Calculated properties

Hf2ZrMoC4 [C2/m] was studied in GGA-PBE, where its lattice constant a equals 10.76 Å, its lattice constant b equals 3.238 Å, its lattice constant c equals 5.603 Å, its density equals 10.23 g/cm³, its mean distance to the nearest neighbour equals 2.263 Å and its β of the conventional cell equals 100.0 °.
In2NP [P3m1] was studied in r²SCAN, where its lattice constant a equals 3.840 Å, its lattice constant c equals 6.381 Å, its density equals 5.596 g/cm³ and its mean distance to the nearest neighbour equals 2.274 Å.
Within r²SCAN, tetragonal BaPbNb2O6 [I4/mmm, #139] is found to have a lattice constant a of 5.776 Å, a lattice constant c of 8.134 Å, a density of 7.664 g/cm³ and a mean distance to the nearest neighbour of 2.207 Å.
Within GGA-PBE, cubic Li2AuGe [F-43m, #216] is found to have a lattice constant a of 6.254 Å, a density of 7.696 g/cm³, a mean distance to the nearest neighbour of 2.708 Å, a shortest distance from Ge to its first shell of neighbours of 2.708 Å and a longest distance from Ge to its first shell of neighbours of 2.708 Å. In the lab, it shows a = 6.17 Å (diffraction).